DFT results

At the r2SCAN level, Ca2Ir2In (Immm, No. 71) shows a K0 of 90 GPa.
At the r2SCAN+rVV10 level, Cd2SbI (I-42d, No. 122) shows a K0 of 29 GPa.
At the r2SCAN level, Co4SnS8 (F-43m, No. 216) shows a K0 of 82 GPa.
At the r2SCAN level, Ca4IrIn (P-1, No. 2) shows a K0 of 31 GPa.
At the r2SCAN level, Hf3SnO8 (P2) shows a K0 of 191 GPa.
According to r2SCAN, TiCoGa (P-62m, No. 189) has a K0 of 156 GPa.
According to r2SCAN, MgSO4 (Pnma) has a K0 of 77 GPa. Experiment gives MgSO4 (Cmcm) a bulk modulus of 64.11 GPa (neutron powder diffraction to 6.4 GPa at room temperature).
At the r2SCAN+rVV10 level, KSc2B2O2 (R-3m, No. 166) shows a K0 of 140 GPa.
According to r2SCAN, La3Hf4N8 (R-3m, No. 166) has a K0 of 182 GPa.
According to r2SCAN, Ta2WAu (P42/mmc) has a K0 of 238 GPa.
According to r2SCAN, BaHfSi3O9 (P6_3, No. 173) has a K0 of 85 GPa.
At the r2SCAN level, Bi12ZrO20 (I23) shows a K0 of 59 GPa.
At the r2SCAN level, Er6Ni5Si5I (P-6m2, No. 187) shows a K0 of 91 GPa.
At the r2SCAN+rVV10 level, Cd2In2Se5 (Pm, No. 6) shows a K0 of 38 GPa.
At the r2SCAN level, GdY7Si8O28 (P1, No. 1) shows a K0 of 119 GPa.
At the r2SCAN level, CaTa2Re2Ru45Os6 (P-6m2, No. 187) shows a K0 of 320 GPa.